Computed values

1. NaCaP in F-43m, (110) surface, 14.2 Å film: HSE06 ionisation energy 4.21 eV
2. titanium monosulfide in P63/mmc, Au at the Ti position (Au_{Ti}), 1 of 18 replaced: r2SCAN substitutional energy 4.04 eV
3. Mg5VO6 in C2/m, F at the O position (F_{O}) (site 2 of 2), 1 of 18 replaced: HSE06 length of lattice vector a 5.203 Å, cell parameter along the b axis 9.044 Å, lattice parameter c 5.178 Å, average distance from the dopant site to its 6 nearest neighbors 2.231 Å, relative change in volume per atom 1.843 %
4. Sr2CuO2ClI in I4mm, (100) surface, 4.0 Å film: HISS near-Fermi-level density of states (DOS, window half-width ≈ 0.2 eV) 0.112 states/eV per atom
5. α-tin monoxide, Pb at the Sn position (Pb_{Sn}), 1 of 16 replaced: r2SCAN+rVV10+SOC substitutional energy 0.41 eV
6. rutile hafnium oxide: MACE-MPA-0+D3(BJ) (machine-learned potential) average volume per atom 12.6 Å3/atom; vs measured: HfO2 (P21/c): volume = 11.53 Å³/atom (diffraction)
7. Zr2Ti4CrN7 in I4/mmm: r2SCAN (remark: not the ground state) single-crystal elastic constant C13 114.2 GPa, single-crystal elastic constant C33 538.0 GPa, single-crystal elastic constant C44 146.1 GPa, largest single-site spin moment (m_max) 2.564 Bohr magnetons, Poisson's ratio (Hill) 0.225
8. FeCuGe4 in Fmmm, Mo at the Fe position (Mo_{Fe}), 1 of 4 replaced: SevenNet-l3i5 (machine-learned potential) substitutional energy -0.13 eV